Q: What does r2SCAN meta-GGA give for A15 GaNb3?
A: The atomic volume is 17.2 Å³ per atom.
In the lab, it shows a volume of 17.21 Å³/atom (diffraction).